{"formula": "1T-palladium diselenide", "case": "-1% uniaxial deformation along [11̄00]", "experiment": "unstrained PdSe2 (Pbca): volume = 21.20 Å³/atom (diffraction)", "xc": "LDA", "volume [Å³/atom]": 18.7}
{"formula": "FeLuGe₂", "sg": "Cmcm, #63", "case": "(001) in-plane biaxial strain of -4.5%", "xc": "MACE-MPA-0 (machine-learned potential)", "volume [Å³/atom]": 17.4}
{"formula": "vanadium digermanide (VGe₂)", "sg": "I4/mmm, #139", "xc": "WC", "volume [Å³/atom]": 14.4}
{"formula": "C₁₂H₁₀Cl₂HgN₂O₄", "sg": "P1̄, #2", "case": "(001) in-plane biaxial strain of -1.5%", "experiment": "unstrained C12H10Cl2HgN2O4 (P-1): volume = 11.63 Å³/atom (298 K, diffraction)", "xc": "HSE06+D3", "volume [Å³/atom]": 11.1}